Computed values

Crystal & Space group & Theory & Mean atomic volume [Å³/atom] & observed \\
\hline
monoclinic NaTlCrO4 & P21/m & DFT (r2SCAN) & 16.9 & - \\
rhombohedral Al$_4$Cu$_2$Fe & #166 & DFT (r2SCAN) & 13.8 & - \\
monoclinic HfHg$_2$K$_2$I$_6$ & #12 & r²SCAN+rVV10 & 41.5 & - \\
monoclinic Cu$_6$La & - & DFT (r2SCAN) & 14.9 & volume = 15.26 Å³/atom (diffraction) \\
Sn4Te2SeS & P2/m & r²SCAN+rVV10 & 28.4 & - \\
Fr3MoH8 & I-42m & DFT (r2SCAN) & 18.7 & - \\
FrGaH3 & C2/m & DFT (r2SCAN) & 20.8 & - \\
TiFeGe & Pnma & DFT (r2SCAN) & 14.3 & - \\